DFT results

| compound | symmetry | system | experiment | functional | remark | result |
|---|---|---|---|---|---|---|
| Cs5AuBi2 | R-3m | - | - | r2SCAN meta-GGA | - | volume 48.0 Å^3/atom |
| Rh3La6Te | P2_1/m, monoclinic | - | - | r²SCAN+rVV10 | - | modulus of rigidity 11 GPa; Young's modulus E 31 GPa |
| Ag6SrBa8 | R-3, rhombohedral | - | - | r2SCAN meta-GGA | - | mass per unit volume 4.95 g/cc; energy relative to the most stable decomposition products 3 meV atom⁻¹; cohesive energy of the solid 2.57 eV atom⁻¹; D(EF) 0.84 per eV per atom |
| perovskite praseodymium chromite | - | - | ordered moment = 2.34 μB (orthorhombic perovskite, for Cr, 10 K, neutron powder diffraction) | r²SCAN+rVV10 | 4f moments left out | largest atom-resolved magnetic moment 2.33 Bohr magnetons; μ0M 0.00 T; min(E_non-FM) − EFM -70 meV per magnetic atom |
| Bi2GaBa | I4/mmm, tetragonal | - | - | r²SCAN+rVV10 | - | modulus of rigidity 11 GPa; Young's modulus E 30 GPa |
| defect chalcopyrite zinc thiogallate | I-4, tetragonal | - | - | an optimally tuned hybrid (PBE-based, with a spin-orbit correction) | - | calculated direct–fundamental bandgap difference (optimally tuned hybrid functional) 0.00 eV |
| PtMnSb | F-43m, cubic | - | - | r2SCAN meta-GGA | - | modulus of rigidity 36 GPa; Young's modulus E 98 GPa |
| Sn4TiO10 | P-1, triclinic | - | - | G0W0 with spin-orbit coupling | - | calculated bandgap 4.02 eV |
| Pt5ScSi | P4/mmm, tetragonal | neutral V_Si defect | - | r2SCAN meta-GGA | - | ΔM_tot per vacancy 0.00 Bohr magnetons |
| MgPd6Sb | P4/mmm | (101) surface | - | RPA, on RPBE's structures | - | adsorption energy ΔE_ads of H at the random-phase approximation (RPA) level -0.59 eV; E_ads^RPA(CO) -1.43 eV; RPA adsorption energy of H relative to that of CO 0.84 eV |
| BeZnGe2N4 | I-4, tetragonal | Co_i defect | - | r2SCAN meta-GGA | - | relaxation volume of one Co interstitial 16.9 Å^3; change in total magnetization of the cell upon insertion of one Co atom 1 Bohr magnetons |
| L21 GaMnRu2 | - | - | - | r2SCAN meta-GGA | - | magnetic moment per atom 0.00 μ_B/atom |